Simulation summary

With DFT (PBEsol), we obtain for V_Si× (4-fold site) in GeSi₅N₈ [No. 166] (28-atom supercell) (remark: doubtful) a total spin magnetic moment of the cell of 0.340 μ_B and a highest spin magnetic moment among all atomic sites of 0.186 μ_B.
In the lab, InSe (layered, R3m) shows an electron affinity of 4.45 eV (few layers). Calculations on an ultrathin sheet of ε-InSe [No. 187] (1L) with PBEsol+D3(BJ) yield an EA of 4.24 eV.
With DFT (PBEsol), we obtain for the (001) surface of Mo₄GaS₈ [No. 216] (d_slab = 9.7 Å) an average nearest-neighbor distance of 2.306 Å, a distance between the top and bottom atomic planes of the slab of 7.493 Å and a shortest interatomic contact of 2.265 Å.
Calculations on a neutral Rh-on-Cu antisite (3-fold site) in CuRh2N2Cl2 [R3m] (28-atom cell, from the pure elements) with PET-OMAD-S (machine-learned potential) yield a defect formation energy of 0.31 eV.
Calculations on Sn₂GeSe₆ [No. 162] with PBE+D3(BJ) yield a minimum optical phonon frequency ω_min at the Γ point (imaginary modes negative) of 48.94 cm⁻¹.
With PW91, we obtain for Hg_Al in 2H delafossite AgAlO₂ (doped with 25% mercury and biaxially strained by +1% in the (0001) plane) (remark: doubtful: the moment doesn't fit the electron count, so bands are partly filled on this k-mesh) a total spin magnetic moment of the cell of 0.573 μ_B and a highest spin magnetic moment among all atomic sites of 0.199 μ_B.
Calculations on the (110) surface of L10 NiZn (d_slab = 9.4 Å) with DFT (PBEsol) yield an average nearest-neighbor distance of 2.449 Å, a distance between the top and bottom atomic planes of the slab of 7.729 Å and a shortest interatomic contact of 2.403 Å.
With DFT-LDA, we obtain for the (11-20) surface of CdHg2S3 [P3m1] (8.3 Å film) a valence band maximum below the vacuum level of 5.78 eV.
Calculations on a sheet of GeAsSe [Pnna] (2 layers) with revPBE+D3(BJ) yield a valence band maximum below the vacuum level of 5.48 eV.
With MACE-MPA-0 (machine-learned potential), we obtain for IrNiGe2 [Pmn21] (remark: without LO-TO splitting) a highest phonon wavenumber at q = 0 (without LO–TO splitting) of 261 cm⁻¹.
Calculations on the (010) surface of HfNbN2 [C2/m] (7.7 Å film) with r2SCAN meta-GGA (remark: doubtful: it includes the strain energy of another functional's geometry) yield a surface energy σ of 2.59 J/m^2.
Calculations on the (110) surface of SnSi₂ [No. 74] (H-terminated 9.7 Å slab) with DFT-LDA yield a calculated direct gap Eg,dir of 1.442 eV.
With revPBE, we obtain for a neutral Li interstitial in Ga2AlN3 [P63mc] (48-atom cell, from the pure elements) (remark: doubtful: it includes the strain energy of another functional's geometry) a defect formation energy of 3.27 eV.
Calculations on V_Ta× in TaMo₂CrN₄ [No. 187] (32-atom supercell) with TPSS (remark: doubtful: the average over energy may be far from the value at the Fermi level itself, and can even change the other way) yield a density of electronic states g(E) within roughly 0.4 eV on either side of the Fermi level of 0.562 states/eV per atom.
Calculations on the (110) surface of orthorhombic tridymite (SiO₂) [No. 20] (d_slab = 8.8 Å) with DFT (PBE) yield an average nearest-neighbor distance of 1.604 Å, a distance between the top and bottom atomic planes of the slab of 6.620 Å and a shortest interatomic contact of 1.538 Å.
With MACE-MPA-0 (machine-learned potential), we obtain for GaBP₂ [No. 160] a formation enthalpy of -0.12 eV atom⁻¹.
Calculations on a neutral Cd-on-Sn antisite (site 2 of 2) in MgCdSn2O6 [R3] (40-atom cell, from the pure elements) with MACE-MPA-0+D3(BJ) (machine-learned potential) yield a defect formation energy of 4.71 eV.
Calculations on the (010) surface of PdNiSi2 [Pmc21] (5.8 Å film) with SevenNet-l3i5 (machine-learned potential) yield a surface energy σ of 1.80 J/m^2.
Calculations on Si₄GeCSn₂ [No. 8] with DFT (PBEsol) yield a formation enthalpy of 0.28 eV atom⁻¹.
Calculations on the (111) surface of fluorite-type PtSn2 [Fm-3m] (15.1 Å film) with DFT (PBEsol) yield a density of electronic states g(E) within roughly 0.2 eV on either side of the Fermi level of 0.464 states/eV per atom.
With DFT (PBEsol), we obtain for Cd₈Zn₄SeS₇Te₄ [No. 1] an average distance between S and its 4 nearest neighbours of 2.482 Å.
Calculations on the (110) surface of WGeSi [No. 123] (d_slab = 6.9 Å) with DFT (PBEsol) (remark: doubtful) yield a density of electronic states g(E) within roughly 0.2 eV on either side of the Fermi level of 0.665 states/eV per atom.
With r2SCAN meta-GGA, we obtain for the (110) surface of CsCl-type LuAu (d_slab = 7.4 Å) a work function φ of 3.52 eV.
Calculations on an ultrathin sheet of Hf₂ZrTiS₈ [No. 10] (1L) with PBE+D3(BJ) yield an electron band mass of 0.52 m0.